Computed values

According to r2SCAN+rVV10 with the gap of HSE06, with independent particles, HgAg2SiSe4 (space group I-42m, No. 121) has a highest principal refractive index n_max (1550 nm) of 2.99. According to HSE06, CuCd2InS4 (space group I-42m) has a phonon thermal conductivity along a at 300 K from the BTE with HSE06 force constants of 7.63 W m⁻¹ K⁻¹, a phononic thermal conductivity κph parallel to the crystallographic b axis at 300 K from the BTE at the HSE06 level of 7.63 W m⁻¹ K⁻¹, a c-axis κl at T = 300 K obtained by solving the BTE at the HSE06 level of 8.34 W m⁻¹ K⁻¹, a phonon mean-free-path at a normalised accumulated thermal conductivity of 0.5 at 300 K (Peierls–Boltzmann equation, HSE06) of 200.6 nm, a mean phonon thermal conductivity κph at 300 K for isotopically pure material (Boltzmann transport, HSE06) of 7.94 W m⁻¹ K⁻¹ and a relative weight of the four-phonon channel in the scattering of phonons that carry heat, from HSE06-based Boltzmann transport at 300 K of 21.8 %. At the r2SCAN level, radium tin oxide (RaSnO3) (space group R-3m, No. 166) shows a compression modulus of 104 GPa. At the r2SCAN level, titanium tin oxide (TiSnO4) (space group Cmm2, No. 35) shows an E_form of -2.57 eV/atom. At the r2SCAN level, η-Zn2Mg (space group P63/mmc, No. 194) shows a compression modulus of 75 GPa. Experiment gives it a bulk modulus of 60.2 GPa (single crystal, Hill average of measured single-crystal elastic constants). At the GW (G0W0 from r2SCAN) level, tetragonal zircon VBiO4 (start: r²SCAN) shows a calculated bandgap of 4.07 eV. According to r2SCAN, the (0001) surface of GdZrB4 (space group P6/mmm) has a work function of 3.23 eV. At the HSE06 level, O3-ScNaO2 (space group R-3m, No. 166) (temperature: 300) shows a lattice thermal conductivity along the most conductive direction at 300 K from the Boltzmann transport equation with HSE06 of 15.09 W m⁻¹ K⁻¹, a mean phonon thermal conductivity κph at 300 K for isotopically pure material (Boltzmann transport, HSE06) of 12.26 W m⁻¹ K⁻¹, a relative weight of the four-phonon channel in the scattering of phonons that carry heat, from HSE06-based Boltzmann transport at 300 K of 9.2 %, a phonon mean-free-path at a normalised accumulated thermal conductivity of 0.5 at 300 K (Peierls–Boltzmann equation, HSE06) of 14.5 nm, a phonon thermal conductivity along a at 300 K from the BTE with HSE06 force constants of 15.09 W m⁻¹ K⁻¹ and a phononic thermal conductivity κph parallel to the crystallographic b axis at 300 K from the BTE at the HSE06 level of 15.09 W m⁻¹ K⁻¹.